First-principles data

We ran PBE on In4NPAs2 [Pm] and found that its calculated bandgap is 0.00 eV.
When AlGaPAs [Pmc21, orthorhombic] (shear strain of +3.6% between the [001] and [010] directions) is calculated with PBEsol, the average nearest-neighbor distance ⟨dNN⟩ is 2.385 Å, the shortest As–neighbor distance in the first coordination shell is 2.433 Å and the maximum distance from As to its first-shell neighbors is 2.455 Å.
When ordered In0.375Al0.625N [P3m1, trigonal] (+4.5% [0001] uniaxial strain) is calculated with PBEsol, the ΔE vs. the undeformed cell is 21.80 meV/atom and the axial stress under uniaxial loading (tensile positive) is 13.02 GPa.
We ran HSE06@PBE on ordered Hf0.75Zr0.25O2 [P-4m2, tetragonal] (+2% biaxial (100) strain at constant perpendicular cell length) and found that its calculated direct band gap is 6.358 eV.
In experiments on unstrained LiFe6Ge4 (R-3m), the volume is 13.13 Å³/atom (diffraction). When LiFe6Ge4 [R-3m, rhombohedral] (biaxially strained by -0.75% in the (0001) plane) is calculated with PBEsol, the atomic volume is 12.2 Å^3/atom.
We ran revTPSS on MgPbF6 [P4/mmm, tetragonal] and found that its calculated bandgap is 0.00 eV.
When HInO2 (Pmn21) is measured, the optical gap is 3.7 eV (at an unstated temperature, by diffuse reflectance, on a powder). We ran HSE06@PBE on HInO2 [Pnnm] and found that its calculated direct band gap is 3.786 eV.
We ran r2SCAN on SrGa2 [P6/mmm, hexagonal] and found that its atomic volume is 25.7 Å^3/atom.